Computed values

Q: What does HSE06 hybrid DFT give for C2H6N4O4PRb (space group Fdd2)?
A: The theoretical direct gap Eg^dir is 7.03 eV and the theoretical Eg (with SOC) is 7.03 eV.

Task: estimate the HSE06 hybrid DFT result for Tl2CaCdF6 (space group P4/mmm).
Answer: theoretical direct gap Eg^dir 5.48 eV, theoretical Eg (with SOC) 5.29 eV and theoretical minimum direct band gap with spin-orbit coupling 5.31 eV

Q: What does HSE06 hybrid DFT give for ScHfTaO6 (space group P42nm)?
A: The theoretical direct gap Eg^dir is 5.19 eV, the theoretical Eg (with SOC) is 5.09 eV and the theoretical minimum direct band gap with spin-orbit coupling is 5.14 eV.

Task: estimate the HSE06 hybrid DFT result for Ba2DyTaO6 (space group No. 225) (remark: 4f levels left out).
Answer: theoretical direct gap Eg^dir 4.97 eV, theoretical Eg (with SOC) 4.86 eV and theoretical minimum direct band gap with spin-orbit coupling 4.86 eV

Q: What does HSE06 hybrid DFT give for Gd(SO4)Cl (space group No. 14)?
A: The theoretical direct gap Eg^dir is 6.12 eV.

Task: estimate the HSE06 hybrid DFT result for Mg2HfS4 (space group No. 91).
Answer: theoretical direct gap Eg^dir 2.68 eV, theoretical Eg (with SOC) 2.63 eV and theoretical minimum direct band gap with spin-orbit coupling 2.63 eV

Task: estimate the HSE06 hybrid DFT result for K2CuZnF6 (space group No. 123).
Answer: theoretical direct gap Eg^dir 3.24 eV

Task: estimate the HSE06 hybrid DFT result for Sr3GeS4 (space group No. 47).
Answer: theoretical direct gap Eg^dir 2.35 eV and theoretical Eg (with SOC) 2.24 eV

Task: estimate the HSE06 hybrid DFT result for C5H6OS (space group No. 19).
Answer: theoretical direct gap Eg^dir 4.56 eV and theoretical Eg (with SOC) 4.51 eV

Task: estimate the HSE06 hybrid DFT result for CsPdI2Br6 (space group No. 5).
Answer: theoretical direct gap Eg^dir 1.33 eV

Task: estimate the HSE06 hybrid DFT result for Ho3AuO6 (space group No. 2) (remark: 4f levels left out).
Answer: theoretical direct gap Eg^dir 3.64 eV, theoretical Eg (with SOC) 3.54 eV and theoretical minimum direct band gap with spin-orbit coupling 3.64 eV

Task: estimate the GW (G0W0 from r2SCAN) result for Sr3ZnTa2O9 (space group No. 164).
Answer: theoretical direct gap Eg^dir 5.90 eV, quasi-particle pole strength at the valence band top 0.77, QP renormalization factor Z_CBM 0.82, theoretical Eg (with SOC) 5.49 eV and theoretical minimum direct band gap with spin-orbit coupling 5.78 eV

Task: estimate the r2SCAN meta-GGA result for KCuPO4·H2O (space group P21/c).
Answer: theoretical direct gap Eg^dir 1.74 eV

Q: What does r2SCAN meta-GGA give for BiNbO4 (space group No. 88)?
A: The theoretical direct gap Eg^dir is 3.45 eV and the theoretical Eg (with SOC) is 2.96 eV.
Experimentally, BiNbO4 (phase not stated) has a band gap of 2.6 eV. Experimentally, BiNbO4 (P-1) has an optical gap of 3.36 eV (at an unstated temperature, by diffuse reflectance, on a polycrystal).

Q: What does HSE06 hybrid DFT give for Li3YTe3 (space group No. 148)?
A: The theoretical direct gap Eg^dir is 2.98 eV, the theoretical Eg (with SOC) is 2.26 eV and the theoretical minimum direct band gap with spin-orbit coupling is 2.80 eV.

Task: estimate the HSE06 hybrid DFT result for Rb3CaCd2F9 (space group No. 164).
Answer: theoretical direct gap Eg^dir 6.35 eV and theoretical Eg (with SOC) 6.35 eV

Task: estimate the HSE06 hybrid DFT result for Cs2MgCrS4 (space group Fddd).
Answer: theoretical direct gap Eg^dir 2.37 eV

Task: estimate the HSE06 hybrid DFT result for FrRbVSe3 (space group No. 12).
Answer: theoretical direct gap Eg^dir 2.32 eV and theoretical Eg (with SOC) 2.27 eV

Task: estimate the GW (G0W0 from r2SCAN) result for TeSeO4 (space group No. 9).
Answer: theoretical direct gap Eg^dir 4.93 eV, quasi-particle pole strength at the valence band top 0.77, QP renormalization factor Z_CBM 0.81, theoretical Eg (with SOC) 4.69 eV and theoretical minimum direct band gap with spin-orbit coupling 4.81 eV

Task: estimate the HSE06 hybrid DFT result for LiPaGeS4 (space group No. 74).
Answer: theoretical direct gap Eg^dir 1.81 eV, theoretical Eg (with SOC) 1.59 eV and theoretical minimum direct band gap with spin-orbit coupling 1.61 eV

Task: estimate the HSE06 hybrid DFT result for Na3PrY2Te6 (space group No. 12) (remark: 4f levels left out).
Answer: theoretical direct gap Eg^dir 2.39 eV, theoretical Eg (with SOC) 1.50 eV and theoretical minimum direct band gap with spin-orbit coupling 2.26 eV

Q: What does HSE06 hybrid DFT give for FeAl(BO3)2 (space group No. 148)?
A: The theoretical direct gap Eg^dir is 3.82 eV.

Q: What does HSE06 hybrid DFT give for P3-type NaVS2?
A: The theoretical direct gap Eg^dir is 1.68 eV.

Q: What does GW (G0W0 from r2SCAN) give for BaZn(BO3)F (space group No. 174)?
A: The theoretical direct gap Eg^dir is 7.18 eV, the quasi-particle pole strength at the valence band top is 0.79, the QP renormalization factor Z_CBM is 0.86, the theoretical Eg (with SOC) is 6.43 eV and the theoretical minimum direct band gap with spin-orbit coupling is 7.17 eV.
In experiments on it, the optical gap is 5.56 eV (UV cut-off).

Q: What does HSE06 hybrid DFT give for Ca6Sn2NCl (space group No. 225)?
A: The theoretical direct gap Eg^dir is 0.50 eV, the theoretical Eg (with SOC) is 0.37 eV and the theoretical minimum direct band gap with spin-orbit coupling is 0.37 eV.

Task: estimate the r2SCAN+rVV10 result for CsAlP2SeS6 (space group C2).
Answer: theoretical direct gap Eg^dir 2.87 eV

Q: What does HSE06 hybrid DFT give for C12H14Br2CuN2 (space group No. 14)?
A: The theoretical direct gap Eg^dir is 2.89 eV.

Q: What does HSE06 hybrid DFT give for La3LuBeS7 (space group No. 173)?
A: The theoretical direct gap Eg^dir is 2.40 eV and the theoretical Eg (with SOC) is 2.29 eV.

Q: What does HSE06 hybrid DFT give for KBBr3 (space group No. 14)?
A: The theoretical direct gap Eg^dir is 5.70 eV and the theoretical Eg (with SOC) is 5.51 eV.

Task: estimate the HSE06 hybrid DFT result for La2ScInO6 (space group No. 14).
Answer: theoretical direct gap Eg^dir 6.01 eV and theoretical Eg (with SOC) 5.94 eV

Task: estimate the HSE06 hybrid DFT result for calciotantite (CaTa4O11).
Answer: theoretical direct gap Eg^dir 5.22 eV, theoretical Eg (with SOC) 4.93 eV and theoretical minimum direct band gap with spin-orbit coupling 5.09 eV
When it is measured, the band gap is 4.5 eV (optical transmission).

Task: estimate the HSE06 hybrid DFT result for CaNb(PO4)2 (space group No. 12).
Answer: theoretical direct gap Eg^dir 2.48 eV